Formula, Space group, System, measured, Method, Remark, Result
Mo4Y2O15, No. 14, -, -, BLYP, -, formation energy from the elements -2.64 eV per atom
LiYF4, I41/a, -, bulk modulus 81 GPa, PBEsol, -, bulk modulus B0 84 GPa
eulytite (bismuth orthosilicate), -, -, -, revPBE+D3, -, bulk modulus B0 67 GPa
anti-ReO3 copper nitride, -, on the r2SCAN structure, "optical gap 1.92 eV (anti-ReO3, UV-vis absorption)", HSE06, -, calculated energy band gap 0.85 eV
orthorhombic perovskite neodymium scandate, -, -, -, revTPSS, -, isotropic shear modulus 84.8 GPa; effective isotropic Young modulus Y 218 GPa; orientation-averaged Poisson's ratio 0.284; second-order elastic constant C11 277 GPa; second-order elastic constant C12 111 GPa; second-order elastic constant C13 128 GPa
half-Heusler NiDySb, -, -, a = 6.308 Å (diffraction), vdW-DF-cx, -, unit cell dimension a 6.269 Å
gallium trichloride, No. 12, -, volume 29.31 Å³/atom (diffraction), HSEsol, -, atomic volume 31.8 Å³/atom
SrCrO4, P21/c, -, volume 14.26 Å³/atom (diffraction), r²SCAN0, -, atomic volume 14.1 Å³/atom
alpha-SnO, P4/nmm, -, "volume 18.13 Å³/atom (296 K, diffraction)", "PET-MAD (a learned potential that was trained on r²SCAN), at its own relaxed structure and not DFT's", -, atomic volume 18.6 Å³/atom
L12 Pd3Sn, Pm-3m, -, "a = 3.974 Å (polycrystal, powder XRD)", revPBE, -, unit cell dimension a 4.064 Å
thallium gallium telluride, No. 140, -, Debye temperature 155 K (TlSe type), vdW-DF-cx, -, vL 2.67 km/s; shear-wave speed 1.54 km/s; Debye temperature 163 K
L12 scandium trialuminide, -, -, -, revTPSS, -, atomic volume 16.9 Å³/atom
zvyagintsevite (PbPd3), -, -, a = 4.01 Å (L1_2 (AuCu3 type)), rVV10, -, unit cell dimension a 4.151 Å
Mg3(BO3)2, Pnnm, -, -, revPBE+D3, -, calculated Eg (direct) 5.82 eV
dolomite calcium magnesium carbonate, No. 148, -, "a = 4.842, c = 15.95 Å (dolomite)", optB88-vdW, -, unit cell dimension a 4.832 Å; c-axis length 15.916 Å
bismuth germanate, No. 220, -, -, rev-vdW-DF2, -, bulk modulus B0 57 GPa
alpha-zirconium tungstate, -, -, -, r²SCAN0, -, formation energy from the elements -2.62 eV per atom
CdEuGeS4, No. 40, on the r2SCAN structure, band gap 2.5 eV, HISS, -, calculated energy band gap 2.75 eV
Fe2As, P4/nmm, -, -, r²SCAN+D3, -, isotropic shear modulus 31.9 GPa; effective isotropic Young modulus Y 87.2 GPa; orientation-averaged Poisson's ratio 0.369; second-order elastic constant C11 149 GPa; second-order elastic constant C12 77.2 GPa; second-order elastic constant C13 88.3 GPa
RbPSe6, No. 29, -, -, r²SCANh, -, formation energy from the elements -0.43 eV per atom
CsCl-type CsBr, Pm-3m, -, highest zone-centre phonon 76.39 cm⁻¹ (measured phonon dispersion), SCAN, without LO-TO splitting, highest-frequency Γ mode without LO–TO splitting 72 1/cm
half-Heusler ZrCoSb, F-43m, -, "a = 6.074 Å (300 K, powder XRD)", optB88-vdW, -, unit cell dimension a 6.093 Å
Hf3Ge2, No. 127, -, "a = 7.06, c = 3.72 Å (U3Si2 type)", MS2, -, unit cell dimension a 7.072 Å; c-axis length 3.642 Å
hexagonal close-packed technetium, -, -, bulk modulus 288 GPa (X-ray diffraction in a diamond anvil cell to 67 GPa), vdW-DF3-opt2, -, bulk modulus B0 313 GPa
Li2WO3(TeO3), P21/c, -, "volume 12.21 Å³/atom (293 K, diffraction)", PBE+U, -, atomic volume 12.7 Å³/atom
SrSeO4, P21/c, -, volume 14.52 Å³/atom (diffraction), HSE06+D3, -, atomic volume 14.2 Å³/atom
Fe4O5, No. 63, -, bulk modulus 190 GPa (single-crystal and powder X-ray diffraction in neon), "r²SCAN+U, Reuss's bound at 300 K", -, bulk modulus B0 179 GPa
beryllonite (NaBePO4), P21/c, -, -, HSEsol, -, formation energy from the elements -2.65 eV per atom
alpha-strontium phosphate, No. 166, -, "a = 5.378, c = 19.754 Å (diffraction)", r²SCAN0, -, unit cell dimension a 5.366 Å; c-axis length 19.713 Å
ZnHoCsTe3, No. 63, on the r2SCAN+rVV10 structure, "band gap 2.12 eV (orthorhombic, approximate)", r²SCAN0, 4f levels left out, calculated Eg (direct) 2.99 eV
RbTbSe2, R-3m, -, -, revPBE+D3, -, formation energy from the elements -1.77 eV per atom
AgVO2(IO3)2, Pccn, -, -, BLYP, it relaxed far from the starting structure, atomic volume 16.5 Å³/atom